DFT results

When orthorhombic CsMgAgS2 (Cmme) is calculated with r2SCAN+D3(BJ)-ATM+SOC, the computed minimum direct energy gap is 2.731 eV.
When β-tellurium trioxide (under biaxial strain of -3% in the (11-20) plane) is calculated with GW (G0W0 from HSE06), the computed minimum direct energy gap is 4.440 eV.
We ran rev-vdW-DF2 on rhombohedral SrCaBi2O6 (R3) and found that its computed minimum direct energy gap is 1.903 eV.
When trigonal NaCaLaCl6 (P3) is calculated with HISS, the computed minimum direct energy gap is 6.803 eV, the arithmetic mean of the Voigt and Reuss shear moduli is 19.17 GPa, the E_VRH is 49.92 GPa, the elastic stiffness constant C11 is 63.51 GPa, the elastic stiffness constant C12 is 26.45 GPa and the elastic stiffness constant C13 is 34.03 GPa.
When trigonal CsRb2At3 (P-3m1) (under biaxial strain of +0.5% in the (0001) plane) is calculated with DSH, the computed minimum direct energy gap is 5.469 eV.
We ran DFT (r2SCAN) on Ba2LaNbO6 (R-3) and found that its computed minimum direct energy gap is 3.735 eV.
In the lab, KNa2Sb (cubic, Fm-3m) shows a band gap of 1.0 eV (p-type photocathode). We ran DFT-PBEsol on cubic KNa2Sb (Fm-3m) (under biaxial strain of +0.8% in the (001) plane) and found that its computed minimum direct energy gap is 0.720 eV.
When CuAu-ordered Ga0.5Al0.5N (under 2.5 GPa pressure) is calculated with DFT-PBEsol, the computed minimum direct energy gap is 2.863 eV.
We ran hybrid DFT (HSE06) on K6O2Te (P-31m) and found that its computed minimum direct energy gap is 2.034 eV.
When monoclinic Ca5B3O9F (Cm) (+1.5% [010] uniaxial strain) is calculated with DFT (LDA), the computed minimum direct energy gap is 4.085 eV.
Measurements on SrTa2O6 (orthorhombic, Pnma) find a band gap of 4.4 eV. We ran evGW0@PBEsol on tetragonal SrTa2O6 (strontium metatantalate) (P4/mmm) and found that its computed minimum direct energy gap is 4.474 eV.
We ran hybrid DFT (HSE06) on KTaO2 (P63/mmc) and found that its computed minimum direct energy gap is 1.989 eV.
In experiments on unstrained SnS (orthorhombic, Pnma), the smallest direct gap is 1.3 eV (bulk). When alpha-tin monosulfide (Pnma) (under biaxial strain of -1.2% in the (010) plane) is calculated with mBJ, the computed minimum direct energy gap is 1.524 eV.
When IrSiSe (P21/c) (on the lattice of IrSiTe) is calculated with B1WC, the computed minimum direct energy gap is 1.748 eV.
When tetragonal ordered GaP0.5Sb0.5 (P-4m2) is calculated with hybrid DFT (HSE06), the computed minimum direct energy gap is 0.856 eV.
In experiments on unstrained GaS (P63/mmc), the smallest direct gap is 2.92 eV (modulated reflectance at room temperature). We ran rev-vdW-DF2 on β-gallium(II) sulfide (P63/mmc) (+2.25% [0001] uniaxial strain) and found that its computed minimum direct energy gap is 1.604 eV.